DFT results

V2IrNi2Si4 (P3m1), +2% uniaxial strain along [0001], other dimensions held
functional: r2SCAN
mean density of states in a window of roughly ±0.2 eV centred on EF: 0.370 states/eV per atom
degree of spin polarisation around EF: 38.51 %
maximum local spin moment: 1.159 Bohr magnetons

Ti2Br3ClI2 (Pm, #6), sheared by +3% between the [001] and [010] axes
functional: rev-vdW-DF2
mean density of states in a window of roughly ±0.2 eV centred on EF: 0.756 states/eV per atom
E(ε) − E(0): 0.555 meV per atom
shear stress component: 0.203 GPa

ordered LaAs0.8Sb0.2 (R-3m, #166)
functional: PBEsol
mean density of states in a window of roughly ±0.2 eV centred on EF: 0.169 states/eV per atom

TaSi3C4 (Amm2, #38), external pressure of 6 GPa
functional: GFN1-xTB (tight binding)
mean density of states in a window of roughly ±0.2 eV centred on EF: 0.510 states/eV per atom

Zr2Sn (P6_3/mmc, #194)
functional: HSE06
mean density of states in a window of roughly ±0.2 eV centred on EF: 0.224 states/eV per atom

WPt5 (P4/mmm, #123), external pressure of 4 GPa
functional: PBEsol
mean density of states in a window of roughly ±0.2 eV centred on EF: 1.175 states/eV per atom

SrNi2Si2 (I4/mmm, #139)
functional: r2SCAN
mean density of states in a window of roughly ±0.2 eV centred on EF: 0.551 states/eV per atom

PuRu (Pm-3m, #221), uniaxial [110] strain of +2.4%
functional: AM05
remark: doubtful
mean density of states in a window of roughly ±0.2 eV centred on EF: 2.454 states/eV per atom
mean Fermi speed: 1.670 10⁵ m/s
degree of spin polarisation around EF: 80.48 %
maximum local spin moment: 4.697 Bohr magnetons
E(ε) − E(0): 0.464 meV per atom
σ (uniaxial, tension positive): 0.620 GPa

RuCuAl4 (P4/mmm, #123)
functional: r2SCAN
mean density of states in a window of roughly ±0.2 eV centred on EF: 0.438 states/eV per atom

Sb4GaN4As (I-4m2)
functional: PBEsol
remark: doubtful
mean density of states in a window of roughly ±0.2 eV centred on EF: 0.344 states/eV per atom

SrMg2La (Fm-3m)
functional: HSE12
mean density of states in a window of roughly ±0.2 eV centred on EF: 0.679 states/eV per atom
mean Fermi speed: 5.050 10⁵ m/s

MoMnIr6 (P-6m2, #187)
functional: vdW-DF-cx
remark: not the ground state
mean density of states in a window of roughly ±0.2 eV centred on EF: 0.818 states/eV per atom
degree of spin polarisation around EF: 46.41 %
maximum local spin moment: 2.620 Bohr magnetons

MgSnSe2 (P4/mmm, #123)
functional: HSE06
mean density of states in a window of roughly ±0.2 eV centred on EF: 0.038 states/eV per atom

Au7Ag (Fm-3m, #225)
functional: r2SCAN
mean density of states in a window of roughly ±0.2 eV centred on EF: 0.287 states/eV per atom

h-W2N3, external pressure of 6 GPa
functional: vdW-DF3-opt1
mean density of states in a window of roughly ±0.2 eV centred on EF: 0.392 states/eV per atom

UBi (Pm-3m)
functional: PBEsol+SOC
mean density of states in a window of roughly ±0.2 eV centred on EF: 2.378 states/eV per atom
maximum local spin moment: 2.316 Bohr magnetons
largest magnitude of the atomic orbital moment μL: 2.318 Bohr magnetons
measured: UBi (Fm-3m): ordered moment = 3 μB (for U)

MnAg3 (Pm-3m, #221), same cell size and shape as MnPt3
functional: PBEsol
mean density of states in a window of roughly ±0.2 eV centred on EF: 0.751 states/eV per atom
mean Fermi speed: 3.686 10⁵ m/s
degree of spin polarisation around EF: -61.02 %
polycrystalline shear modulus in the Voigt-Reuss-Hill approximation: 53.52 GPa
Young's modulus E in the Hill approximation: 147.5 GPa
C11: 232.9 GPa

C15 TiCo2
functional: r2SCAN
mean density of states in a window of roughly ±0.2 eV centred on EF: 1.335 states/eV per atom
polycrystalline shear modulus in the Voigt-Reuss-Hill approximation: 114.7 GPa
Young's modulus E in the Hill approximation: 294.6 GPa
C11: 353.5 GPa
C12: 164.8 GPa
C44: 130.7 GPa

HfZrTaS6 (R3, #146), same cell size and shape as HfZrTaSe6
functional: r2SCAN
mean density of states in a window of roughly ±0.2 eV centred on EF: 0.529 states/eV per atom

Mn4Fe3Ni (I4/mmm, #139)
functional: HSE12s
mean density of states in a window of roughly ±0.2 eV centred on EF: 0.110 states/eV per atom
degree of spin polarisation around EF: 84.18 %
maximum local spin moment: 3.740 Bohr magnetons

Ag6CdGa (P4/mmm)
functional: HSE06
remark: doubtful: the cells may differ in a second way, such as a distortion that only some of them made, so their differences needn't come from the stated change
mean density of states in a window of roughly ±0.2 eV centred on EF: 0.267 states/eV per atom

HgSnSeTe (Amm2), on the lattice of PbSnSeTe
functional: rVV10
mean density of states in a window of roughly ±0.2 eV centred on EF: 0.540 states/eV per atom
mean Fermi speed: 4.496 10⁵ m/s

Rh2Pd3 (R-3m, #166), external pressure of 8 GPa
functional: PBEsol
mean density of states in a window of roughly ±0.2 eV centred on EF: 1.647 states/eV per atom

Ca2VO4 (I4/mmm, #139)
functional: optB86b-vdW
mean density of states in a window of roughly ±0.2 eV centred on EF: 0.319 states/eV per atom
degree of spin polarisation around EF: 81.32 %
maximum local spin moment: 0.687 Bohr magnetons